{"compound": "Ba4As2HBr", "space_group": "R-3m", "system": "(0001) in-plane biaxial strain of +1.5%", "method": "SOGGA", "calculated bandgap energy [eV]": 1.24}
{"compound": "CuLa2LiO2Te2", "space_group": "P-4m2", "method": "DD-PBE0", "calculated bandgap energy [eV]": 2.67}
{"compound": "Ag2RbFrTe2", "space_group": "P-3m1", "system": "with the lattice vectors of FrKAg2Te2", "method": "DFT-HSE06", "calculated bandgap energy [eV]": 1.30}
{"compound": "Mn3Nb2Hf", "space_group": "P4/mmm", "method": "LDA (VWN)", "calculated bandgap energy [eV]": 0.00}
{"compound": "InCd2AgS4", "space_group": "I-42m", "system": "(001) plane strained biaxially by -4.5%, remaining dimensions unchanged", "method": "HLE16", "calculated bandgap energy [eV]": 2.41}
{"compound": "chalcopyrite SnZnP2", "system": "(100) in-plane biaxial strain of +2.4%", "lab value": "unstrained SnZnP2 (I-42d): band gap = 1.69 eV (295 K, band-to-band photoluminescence)", "method": "DD-r2SCANH+SOC", "calculated bandgap energy [eV]": 1.39}
{"compound": "Ni2Ti2GeSi", "space_group": "R3m", "system": "with the lattice vectors of Ti2Pt2GeSi", "method": "HSE12s", "calculated bandgap energy [eV]": 0.44}
{"compound": "A15 IrV3", "system": "-1.5% axial strain in the [001] direction", "lab value": "unstrained IrV3 (A15, Pm-3n): band gap = 0 eV (a metal, no gap)", "method": "DFT-HSE06", "calculated bandgap energy [eV]": 0.00}